[BLYP] orthorhombic TiTa (space group #25): ΔH_f = 0.09 eV/atom
[SevenNet-0 (machine-learned potential)] K2AgF3 (space group P-3m1): ΔH_f = -2.12 eV/atom
[vdW-DF2] KNaFeF4 (space group I4mm), at 3 GPa: largest local magnetic moment (spin contribution) = 3.515 μ_B
[DFT (LDA)] TaSbO5 (space group Pm): K_0 = 189 GPa
[PBE+SOC] tetragonal Ti₅Te₄ (space group #87): DOS within ~0.2 eV of E_F = 0.783 states/eV per atom
[MS2] cubic Sb (elemental antimony) (space group #221) (remark: doubtful): DOS within ~0.2 eV of E_F = 0.515 states/eV per atom
[PET-OMat-S (machine-learned potential)] monoclinic Rb₂GeS₃ (space group #12), (001) biaxial strain, ε = +4.5%: volume per atom = 34.5 A^3/atom; vs observed: unstrained Rb2GeS3 (C2/m): volume 30.40 Å³/atom (296 K, diffraction)
[WC] tetragonal LaPt₂Si₂ (space group #129): theoretical energy band gap = 0.00 eV; vs observed: band gap 0 eV (CaBe2Ge2 type, a metal, no gap)
[DFT-PBEsol] MnCrO₄ (manganese(II) chromate), freestanding sheet: mean nearest-neighbour (NN) spacing = 1.898 Å, vertical distance between the top and bottom atoms = 1.900 Å, unit cell dimension a = 2.856 Å, cell parameter along the b axis = 4.953 Å, ⟨d_NN⟩ (Mn site, 6-fold coordination) = 1.898 Å
[DFT-PBE] trigonal PdNi₂ (space group #164): net magnetic moment μ = 0.54 μ_B/atom
[DFT-PBE] tetragonal CaCo₄Ga₈ (space group #139): volume per atom = 14.6 A^3/atom
[DFT-PBE] tetragonal CsY₂CAs (space group #99) (remark: doubtful): m_e* = 0.70 mₑ
[PET-OMat-S (machine-learned potential)] monoclinic SrSnS₂ (space group #14): shear modulus (VRH average) = 18.03 GPa, Young's modulus (Voigt–Reuss–Hill average) = 45.53 GPa, highest Γ-point phonon frequency of the simulation cell = 252.6 cm-1, Hill-averaged Poisson ratio = 0.262, longitudinal sound speed in the polycrystalline material = 3.700 km/s, polycrystalline transverse sound velocity = 2.100 km/s
[PBE+U] monoclinic MgFe₃Hg₃O₈ (space group #12): volume per atom = 12.6 A^3/atom
[DFT-PBE] trigonal Sn₂GeTe₃ (space group #164), (11-20) biaxial strain, ε = -1%: mean in-plane stress σ_∥ (positive = tensile) = -0.955 GPa
[PET-OMat-S (machine-learned potential)] tetragonal Na₂MnCoAs₂ (space group #115): second-order elastic constant C44 = 24.55 GPa
[WC] orthorhombic Sr₂ZrSnO₆ (space group #25) (remark: doubtful): harmonic mean of the directional hole effective masses = 1.361 mₑ
[MACE-MPA-0 (machine-learned potential)] Mn2IrPd (space group C2/m), +1% biaxial strain in the (001) plane: volume per atom = 14.7 A^3/atom
[SevenNet-0 (machine-learned potential)] rhombohedral Hf₈C₅ (space group #166), (0001) biaxial strain, ε = +1%: volume per atom = 15.4 A^3/atom
[rigid-ion Morse (force field)] rhombohedral CaMgFe₄O₈ (space group #160): volume per atom = 11.0 A^3/atom
[DFT-PBEsol] monoclinic BaLaBiCl₈ (space group #5): harmonic mean of the directional hole effective masses = 1.642 mₑ
[DFT-r2SCAN] trigonal TiGeSi₂O₈ (space group #156) (remark: doubtful): m_e* = 4.88 mₑ
[DFT-PBEsol] trigonal HfW₃Mo₂N₆ (space group #164), (0001) biaxial strain, ε = +1%: DOS within ~0.4 eV of E_F = 0.392 states/eV per atom, E_strain = 3.777 meV atom⁻¹, mean in-plane stress σ_∥ (positive = tensile) = 6.594 GPa
[rev-vdW-DF2] trigonal NbAsBr (space group #156): DOS within ~0.2 eV of E_F = 0.790 states/eV per atom, average Fermi velocity = 3.236 10⁵ m/s
[DFT-PBEsol] orthorhombic ordered Sn₀.₅Ge₀.₅O₂ (space group #65) (remark: without LO-TO splitting): highest Γ-point phonon frequency = 773 cm-1
[MACE-MPA-0 (machine-learned potential)] zinc blende Sn₀.₅Ge₀.₅: volume per atom = 28.5 A^3/atom
[PET-OMat-S (machine-learned potential)] tetragonal SnSi₁₁ (space group #115), (001) biaxial strain, ε = +3%: lowest zone-center optical phonon frequency (negative if imaginary) = 69.09 cm-1
[PET-OMat-S (machine-learned potential)] orthorhombic PtNiGe₂ (space group #26), -3% uniaxial strain parallel to [001]: volume per atom = 15.2 A^3/atom
[DFT-PBEsol] monoclinic TaNbSb₂O₁₀ (space group #6), (100) biaxial strain, ε = +1.5%: theoretical energy band gap = 1.01 eV
[DFT-r2SCAN] SrC2N2S2 (space group C2/c): unit cell dimension a = 10.02 Å, cell parameter along the b axis = 6.609 Å, unit-cell parameter c = 8.119 Å, ρ = 2.519 g cm⁻³, mean nearest-neighbour (NN) spacing = 1.519 Å, conventional unit cell angle β = 90.48 deg; vs observed: a = 9.855, b = 6.629, c = 8.196 Å (diffraction, on the paper's own axes)
[DFT-PBEsol] B2 LuIr (space group Pm-3m), +0.5% biaxial strain in the (001) plane: E_strain = 0.608 meV atom⁻¹, mean in-plane stress σ_∥ (positive = tensile) = 1.252 GPa
[rev-vdW-DF2] rhombohedral NiBr₃ (space group #148), fixed CrBr₃ cell: net magnetic moment μ = 0.25 μ_B/atom